DFT results

In the lab, WTe2 (Pmn21) shows a work function of 4.9 eV ((001) face, laser ARPES). At the optB88-vdW level, a 2D slab of 1T'-tungsten telluride (P2₁/m, monoclinic) (3 layers) shows a work function of 4.55 eV.
According to DFT-r2SCAN, the (10-10) facet of Mg₂Ag₃In (P-3m1, trigonal) (12.2 Å film) has a work function of 3.71 eV.
At the optB88-vdW level, a (0001) surface slab of Sc₄Pd₂Ag (about 15 Å thick (on the ordered crystal's own axes)) shows a work function of 2.78 eV.
According to DFT-HSE06, the (010) facet of Pd₃AgTe (P2₁/m, monoclinic) (7.1 Å film) has a work function of 4.83 eV.
According to DFT-HSE06, the (11-20) surface of Ti6GaN (R-3) (11.5 Å film) has a work function of 3.67 eV.
According to DFT-HSE06, the (11-20) surface of La3N2S (P-3m1) (5.7 Å film) has a work function of 2.10 eV.
At the rev-vdW-DF2 level, the (110) surface of ZrPdAg (I4mm) (7.4 Å film) shows a work function of 4.45 eV.
According to DFT-PBEsol, the (110) facet of Hf₅Zn₃ (P4/mmm, tetragonal) (6.8 Å film) has a work function of 4.21 eV.
According to DFT-PBEsol, Cl substituting for Se in a sheet of PtSe2 (7.14% Cl) has a work function of 4.53 eV.
According to r2SCAN+D3(BJ)-ATM+SOC, the (100) facet of SrMg₂SnSi (I4mm, tetragonal) (6.9 Å film) has a work function of 3.73 eV.
At the DFT (LDA) level, the (10-10) facet of TiCoGe (P6₃mc, hexagonal) (6.9 Å film) shows a work function of 4.63 eV.
At the DFT-PBEsol level, the (010) facet of Sc₃Ru₂Co (Cmmm, orthorhombic) (19.9 Å film) shows a work function of 4.26 eV.
According to SG4, the (10-10) surface of RuB (P63/mmc) (9.8 Å film) has a work function of 5.04 eV.
According to BEEF-vdW, the (001) facet of HfPd₄Au₄ (I4/mmm, tetragonal) (7.8 Å film) has a work function of 4.83 eV.
According to DFT-PBEsol, a 2D slab of AgP₂VS₆ (remark: not the ground state) has a work function of 5.46 eV.
According to DFT (LDA), the (010) facet of Ba₂IrPdIn₄ (Amm2, orthorhombic) (9.0 Å film) has a work function of 3.14 eV.
At the DFT-HSE06 level, the (110) facet of W₂Rh₃Zn (P4/mmm, tetragonal) (3.9 Å film) shows a work function of 4.63 eV.
At the DFT-r2SCAN level, the (100) facet of Mo₂CoB₂ (Immm, orthorhombic) (6.3 Å film) shows a work function of 4.49 eV.
At the DFT (LDA) level, a sheet of Hf2Zr3Se7Te3 (Cm) (2 layers) shows a work function of 5.27 eV.
At the AM05 level, the (110) facet of Ti₄TaAl₅ (P4/mmm, tetragonal) (7.9 Å film) shows a work function of 3.72 eV.
According to BEEF-vdW, the (100) facet of CuGaAl (P4/nmm, tetragonal) (10.2 Å film) (remark: doubtful) has a work function of 4.63 eV.
According to HISS, the (100) facet of Ta₄FeCo (I422, tetragonal) (12.1 Å film) has a work function of 3.36 eV.
According to DFT-PBEsol, the (0001) facet of Pt₃Pd (P6₃/mmc, hexagonal) (9.3 Å film) has a work function of 5.68 eV.
According to DFT-r2SCAN, the (10-11) facet of Pt₂Au₃ (R-3m, rhombohedral) (4.9 Å film) has a work function of 5.81 eV.
At the r2SCAN+SOC level, the (110) facet of HfRhPdSn (F-43m, cubic) (9.2 Å film) shows a work function of 4.22 eV.
At the BEEF-vdW level, the (11-20) facet of BaIr (P6₃/mmc, hexagonal) (10.5 Å film) shows a work function of 2.70 eV.
At the HSE03 level, a 2D slab of CoTeI shows a work function of 5.15 eV.
According to DFT-r2SCAN, the (11-20) facet of InSn (P-6m2, hexagonal) (4.9 Å film) (remark: doubtful: the cells may differ in a second way, such as a distortion that only some of them made, so their differences needn't come from the stated change) has a work function of 4.03 eV.
At the DFT-PBEsol level, the (11-20) facet of Mg₂Pd₃Sb (P-3m1, trigonal) (6.8 Å film) shows a work function of 4.37 eV.
According to SOGGA, the (010) surface of Sc3GeTe2 (C2/c) (12.0 Å film) has a work function of 3.57 eV.
At the DFT (LDA) level, the (010) facet of orthorhombic cobalt diselenide (Pnnm, orthorhombic) (14.3 Å film) shows a work function of 5.35 eV.
According to r2SCAN+D3(BJ)-ATM, the (001) surface of ZrPdGe (Pnma) (3.8 Å film) has a work function of 3.50 eV.